Q: What does LAK give for Sn3Pb3S2Te4 (Pm) (+1% [100] uniaxial strain)?
A: The calculated band gap is 0.24 eV.

Q: What does PBEsol give for HfCr2TiN2 (Pm) (sheared by +0.75% between the [100] and [010] axes)?
A: The net magnetic moment is 0.16 μB/atom.

Task: estimate the r2SCAN result for LuSeO3F (P-1) ((001) plane strained biaxially by -0.5%).
Answer: hole mass (harmonic mean over directions) 1.996 m_e, energy relative to the unstrained cell 0.688 meV/atom and mean in-plane stress, positive in tension -0.718 GPa

Task: estimate the r2SCAN result for EuSe2 (Immm).
Answer: volume 27.5 Å³/atom

Q: What does PBEsol give for Pd6CoAl2 (Fmmm) ((001) plane strained biaxially by +1%)?
A: The volume is 14.0 Å³/atom.

Q: What does AM05 give for Sc3GaO6 (R3) (remark: doubtful: it includes the strain energy of another functional's geometry)?
A: The formation energy is -3.06 eV/atom.

Q: What does vdW-DF-cx give for thortveitite-type In2Ge2O7 (C2/m) (-2.4% biaxial strain in the (100) plane)?
A: The energy relative to the unstrained cell is 7.518 meV/atom and the mean in-plane stress, positive in tension is -3.867 GPa.

Task: estimate the r2SCAN result for La3Pt3InGaSn (Pm).
Answer: density of states within about 0.2 eV of the Fermi level 0.595 states/eV per atom

Q: What does r2SCAN give for GaSc3N4 (Imm2)?
A: The lattice constant a is 3.581 Å, the lattice constant b is 9.085 Å, the lattice constant c is 6.356 Å, the density is 4.186 g/cm³ and the mean distance to the nearest neighbour is 2.057 Å.

Task: estimate the HSE06 result for Ga4BPAs4 (Imm2) (+2% biaxial strain parallel to (100), zero out-of-plane strain).
Answer: calculated band gap 1.03 eV

Task: estimate the GW (G₀W₀@PBEsol) result for BeNi2Si (P4/mmm).
Answer: calculated band gap 0.00 eV

Q: What does HSE03 give for Hf3Pd2In3 (P-62m)?
A: The volume is 20.2 Å³/atom.

Q: What does r2SCAN give for LaCoC2 (P41) (on the lattice of LaRuC2)?
A: The mean distance to the nearest neighbour is 1.908 Å and the mean distance from the Co site to its 4 nearest neighbours is 2.082 Å.

Task: estimate the rVV10 result for Ti2SSe3 (Pmm2) (remark: doubtful: the average over energy may be far from the value at the Fermi level itself, and can even change the other way).
Answer: density of states within about 0.4 eV of the Fermi level 0.547 states/eV per atom

Q: What does r2SCAN give for Y2AsP (P4/mmm)?
A: The density of states within about 0.2 eV of the Fermi level is 0.064 states/eV per atom.

Task: estimate the r2SCAN result for Mn3Pd (P-4m2).
Answer: net magnetic moment 0.00 μB/atom

Task: estimate the r2SCAN result for Lu6PdIn2 (P-62m) (with the lattice vectors of Y6PdIn2).
Answer: mean distance to the nearest neighbour 3.124 Å and mean distance from the Lu site to its first shell of neighbours 3.452 Å

Q: What does LAK give for Ta4NbGa3 (I4/mmm)?
A: The formation energy is -0.19 eV/atom.

Task: estimate the PBEsol result for Nd2FeCoO6 (P4/mmm).
Answer: lattice constant a 3.767 Å, lattice constant c 7.444 Å, density 7.851 g/cm³, mean distance to the nearest neighbour 2.017 Å, shortest distance from Fe to its first shell of neighbours 1.871 Å and longest distance from Fe to its first shell of neighbours 1.883 Å

Task: estimate the HSE06+D3(BJ) result for HfTi2Te6 (P-31m) ((0001) plane strained biaxially by +1.2%).
Answer: calculated band gap 0.00 eV

Q: What does r2SCAN+D3(BJ) give for W2VSe4Te2 (P3m1)?
A: The calculated band gap is 0.00 eV.

In experiments on unstrained CuGaS2 (I-42d), the volume is 18.75 Å³/atom (diffraction).
Q: What does HSE06 give for chalcopyrite CuGaS2 (-2% [110] uniaxial strain)?
A: The volume is 18.7 Å³/atom.

Task: estimate the HSE06+BSE result for TeO2H2 (P4/mmm) (with the lattice vectors of TeO2F2).
Answer: binding energy of the lowest direct exciton 0.916 eV and energy of the lowest bright exciton 2.465 eV

Q: What does r2SCAN give for Li4Zn3 (I4/mmm)?
A: The density of states within about 0.2 eV of the Fermi level is 0.320 states/eV per atom.

Task: estimate the r2SCAN50 result for antiperovskite Ca3SnO (2 GPa).
Answer: calculated smallest direct gap 2.367 eV

Q: What does MS-B86bl give for Cd3CaO4 (Cmmm) ((001) plane strained biaxially by +0.5%)?
A: The volume is 13.8 Å³/atom.

Q: What does PBEsol+SOC give for Fe3Ni (P2/m) (+2% [100] uniaxial strain)?
A: The density of states within about 0.2 eV of the Fermi level is 0.980 states/eV per atom, the largest spin moment on one atom is 2.485 μB and the largest orbital moment on one atom, in size is 0.050 μB.

Q: What does r2SCAN give for VCr2B4 (Immm)?
A: The formation energy is -0.55 eV/atom.

Task: estimate the PET-OMat-S (machine-learned potential) result for TlGeTe3 (P21/m) (1 GPa) (remark: doubtful: the cells may differ in a second way, such as a distortion that only some of them made, so their differences needn't come from the stated change).
Answer: volume 30.7 Å³/atom

Q: What does PBEsol give for Hf4NbN4 (I4/m) (at 5 GPa)?
A: The volume is 12.1 Å³/atom.

Q: What does r2SCAN+D3(BJ) give for La2GeBr2 (P-3m1)?
A: The volume is 33.3 Å³/atom.

Q: What does PBEsol give for Sc2ZrTaN4 (P2/m)?
A: The density of states within about 0.2 eV of the Fermi level is 0.276 states/eV per atom.